NiRh₂Zn₄ [I4/mmm, No. 139], substitutional Al on the Zn site (Al(Zn)), 1 in every 16 substituted
functional: DFT (r2SCAN)
unit cell dimension a: 5.743 angstrom
c: 5.999 angstrom
average nearest-neighbor distance at the 6-coordinate dopant site: 2.496 angstrom
ΔV/V (per-atom volumes): -0.004 %

CrRu₂V [P4/mmm, No. 123]
functional: DFT (PBEsol)
DOS within ~0.4 eV of E_F: 1.229 states/eV per atom
spin polarisation in the vicinity of the Fermi level: 44.47 %
maximum spin magnetic moment on a single atom: 2.080 μB
E_mix (ref. VRu and CrRu, both Pm-3m): -25.76 meV per atom

INaO₄ [C2/c, No. 15], substitutional Ca on the Na site (Ca(Na)), 1 in every 4 substituted
functional: DFT (PBEsol)
substitution energy E_sub: -3.30 eV

PtCu2 [I41/amd], (001) surface, 11.1 Å film
functional: hybrid DFT (HSE06)
calculated band gap: 0.00 eV

AlGaN₄Sc₂ [C2/m, No. 12]
functional: DFT (r2SCAN)
hole eff. mass (directional harmonic avg.): 0.614 mₑ

Ni₃Pu [R-3m, No. 166], substitutional Au on the Ni site (Au(Ni)) (site 1 of 3), 11.1% Au doping
functional: rVV10
DOS within ~0.4 eV of E_F: 1.970 states/eV per atom
spin polarisation in the vicinity of the Fermi level: 67.83 %
net spin magnetic moment per cell: 14.58 μB
maximum spin magnetic moment on a single atom: 4.646 μB

AlCu₂S₃ [Cc, No. 9]
functional: r2SCAN+SOC
DOS within ~0.4 eV of E_F: 0.509 states/eV per atom

Pb2TiNbO6 [P4/mmm], Zr substituting for Ti, 1 in 4
functional: hybrid DFT (HSE06)
substitution energy E_sub: -0.40 eV

InN₃Sc₂ (010) [C2/c, No. 15], 9.6-Å-thick slab
functional: r2SCAN+rVV10
E_vac − E_VBM: 4.41 eV

CGaMnTi [P-6m2, No. 187], neutral C vacancy (V(C)), 32-atom simulation cell, with respect to the elemental phases
functional: DFT (r2SCAN)
formation enthalpy: 1.64 eV

BaPb2F5I [P4/nmm], (100) surface, 12.0 Å film
functional: HISS
electron affinity (EA): 3.08 eV

La₃O₁₂SrTi₄ [Pmm2, No. 25], neutral La vacancy (V(La)) (site 1 of 3), 40-atom simulation cell, with respect to the elemental phases
functional: hybrid DFT (HSE06)
remark: doubtful: it includes the strain energy of another functional's geometry
formation enthalpy: 1.34 eV

C₃CrTa₂ [P-3m1, No. 164], substitutional Hf on the Cr site (Hf(Cr)), 1 in every 8 substituted
functional: DFT (PBEsol)
remark: doubtful: two programs disagree under PBEsol
DOS within ~0.4 eV of E_F: 0.435 states/eV per atom
net spin magnetic moment per cell: 11.42 μB

InPd₂Pu₂ (100) [P4/mbm, No. 127], 11.1-Å-thick slab
functional: DFT (PBEsol)
remark: not the ground state
mean distance to the closest neighbouring atom: 2.814 angstrom
z_max − z_min of the slab's atomic positions: 9.800 angstrom
shortest interatomic distance: 2.763 angstrom

CrK₃O₈ [I-42m, No. 121]
functional: PBEsol+DMFT
largest long-lived d-shell local moment in the paramagnetic state: 1.118 μB
highest instantaneous on-site magnetic moment of the d electrons: 1.840 μB

La₂Sc, (110)-oriented film, ~10 Å thick, outermost La replaced by Y
functional: HISS
calculated band gap: 0.00 eV

Pd9Au2Zn [P4/mmm], Co substituting for Pd (site 1 of 4), 1 in 18
functional: DFT (PBEsol)
DOS within ~0.4 eV of E_F: 1.062 states/eV per atom
spin polarisation in the vicinity of the Fermi level: -12.88 %
net spin magnetic moment per cell: 3.251 μB
maximum spin magnetic moment on a single atom: 2.024 μB

BSe₂Ta₂, substitutional S on the Se site (S(Se)) in a sheet, 1 in every 14 substituted
functional: r2SCAN+D3(BJ)-ATM
remark: doubtful
work function φ: 5.26 eV

Cs₂Se, (010)-oriented film, ~10 Å thick, outermost Cs replaced by Rb
functional: DFT (LDA)
E_vac − E_VBM: 3.23 eV

AgAu₂CuIn₂ [P-4m2, No. 115], neutral Au on the Ag site (Au(Ag)), 24-atom simulation cell, with respect to the elemental phases
functional: DFT (r2SCAN)
formation enthalpy: -0.20 eV

Sb₂SeTe₂ [P2/m, No. 10]
functional: HSE06+D3
atomic volume: 30.5 Å³ per atom
measured: Sb2SeTe2 (R-3m): volume = 30.32 Å³/atom (302 K, diffraction)

Co₂Fe₂NiPt [P3m1, No. 156], neutral Co on the Pt site (Co(Pt)), 36-atom simulation cell, with respect to the elemental phases
functional: DFT (r2SCAN)
formation enthalpy: 0.46 eV

As₂Ni₄Y [P4₂/mnm, No. 136], neutral As vacancy (V(As)), 28-atom simulation cell, with respect to the elemental phases
functional: DFT (r2SCAN)
formation enthalpy: 2.98 eV

AsGa₄InP₄ (11-20) [R3m, No. 160], 3.9-Å-thick slab
functional: DFT (PBEsol)
specific surface energy: 0.61 J m-2